First-principles data

Cd₄ZnSTeSe₃ (C2), uniaxial [010] strain of +1.6% by DFT-PBEsol => mean atomic volume 27.2 Å^3/atom
Cu₂CdGeS₂Te₂ (Fmm2) by PET-MAD-S 1.6+D3(BJ) (machine-learned potential) => mean atomic volume 23.5 Å^3/atom
C52H32N6 (P-1), at 0.5 GPa by r²SCAN+D3(BJ) (remark: doubtful: the cell isn't fully relaxed) => mean atomic volume 9.7 Å^3/atom; vs observed: C52H32N6 (P-1) at ambient pressure: volume = 10.63 Å³/atom (295 K, diffraction)
Mo2Ag3Co3 (Amm2), +3% uniaxial strain along [010] by PET-OMat-S (machine-learned potential) => mean atomic volume 14.9 Å^3/atom
Ca₅MgTe₅S (Cm), -0.75% (100) biaxial strain by PET-MAD-S 1.6+D3(BJ) (machine-learned potential) => mean atomic volume 29.0 Å^3/atom
LiCrO₂ (C2/m), +0.75% (001) biaxial strain by DFT-PBEsol => mean atomic volume 8.6 Å^3/atom; vs observed: unstrained LiCrO2 (R-3m): volume = 8.76 Å³/atom (diffraction)
Mn3Sn (P63/mmc) by DFT-PBEsol => mean atomic volume 13.3 Å^3/atom
Ba₂UNiO₆ (Fm-3m) by PBEsol+U => mean atomic volume 14.3 Å^3/atom
Al7P4Sb3 (R3) by PET-OMat-S (machine-learned potential) => mean atomic volume 24.4 Å^3/atom
C₁₀H₁₀Br₆IN₂P (C2/m) by r²SCAN+D3(BJ) => mean atomic volume 16.0 Å^3/atom
Co₃CuAl₄ (P2/m), uniaxial [001] strain of +1.2% by mBEEF => mean atomic volume 11.8 Å^3/atom
Ga2AsBi (I-42d), at 3 GPa by PET-OMAD-S (machine-learned potential) => mean atomic volume 25.4 Å^3/atom
ScSe₄ (P4/mcc) by OFR2 => mean atomic volume 23.4 Å^3/atom
Hf₆RhPb₂ (P-62m), uniaxial [0001] strain of +2% by PET-OMAD-S (machine-learned potential) => mean atomic volume 21.2 Å^3/atom
Ba2PtNi3 (R-3m), +2% uniaxial strain along [0001] by PET-OMat-S (machine-learned potential) => mean atomic volume 19.6 Å^3/atom
KBaBi (F-43m) by DFT-PBEsol => mean atomic volume 47.1 Å^3/atom